Calculated properties

EuKPSe4 (space group P2_1/m, #11) / revPBE+D3 / V/N 27.4 Å^3/atom; vs experiment: volume = 29.30 Å³/atom (173 K, diffraction)
zinc-blende CdS (space group F-43m) / AM05 / a-axis length 5.844 Å; vs experiment: a = 5.82 Å (zincblende, synthetic)
scheelite-type BaO4W / MS2 / elastic tensor component C33 81.3 GPa / elastic tensor component C44 26.7 GPa / elastic tensor component C66 34.1 GPa
Li2O6TeW (space group P2_1/c, #14) / LDA / a-axis length 5.276 Å / b-axis lattice constant 12.720 Å / c-axis length 8.332 Å / beta 125.42 deg